When the (110) surface plane of NaSi2N3 [Cmc21] (4.8 Å thin film) is calculated with revTPSS, the electron affinity is 1.3 eV. When a phosphorus-for-nitrogen substitution (P_N) in a sheet of Y2BNBr2 (1 out of 4) is calculated with vdW-DF-cx (remark: doubtful: it includes the strain energy of another functional's geometry), the substitutional energy is 1.4 eV. When the (11-20) surface plane of AuInSn [R-3m] (9.3 Å thin film) is calculated with DFT-PBEsol, the WF is 4.3 eV. We ran DFT-PBEsol on Al3InN4 [P-43m] and found that its V/N is 12 Å3/atom. When Mo4S7Se [Pm] is calculated with PBE+D3(BJ), the lattice parameter a is 5.478 Å, the lattice constant b is 3.165 Å and the c-axis length is 12.18 Å. When TiNiSi2 [Pmn21] is calculated with DFT (LDA), the DOS within ~0.2 eV of EF is 0.344 states/eV per atom. When a (101) film of CaCo2As2 (thickness ≈ 7 Å, indices referred to the ordered cell, Sb substituted for the outermost As) is calculated with DFT-PBEsol, the DOS within ~0.2 eV of EF is 0.783 states/eV per atom. When MgZrRuGa [F-43m] is calculated with DFT-PBEsol (remark: without LO-TO splitting), the highest-frequency Γ mode without LO–TO splitting is 283 cm-1. When chalcopyrite ZnSnAs2 [I-42d] is calculated with DFT-r2SCAN, the lattice parameter a is 5.864 Å, the c-axis length is 11.77 Å, the density is 5.481 g/cm^3, the average distance from each atom to its closest neighbor is 2.505 Å and the mean As–neighbor distance (4 nearest neighbors) is 2.544 Å. Experiment gives ZnSnAs2 (I-42d) a = 5.851, c = 11.703 Å (experimental value quoted from earlier work) and a density of 5.53 g/cm³ (chalcopyrite, pycnometric). When a neutral titanium vacancy (V_Ti) in cubic barium titanate [Pm-3m] (35-atom supercell) is calculated with DFT-PBEsol (remark: doubtful), the net magnetic moment of the simulation cell (spin only) is 4 μB. We ran DFT-PBEsol on the (001) surface plane of strontium disilicide (SrSi2) [P4132] (6.5 Å thin film) and found that its surface energy is 0.9 J/m2. We ran DFT-PBE on Zn5S3SeTe [Imm2] and found that its bulk elastic modulus is 61 GPa.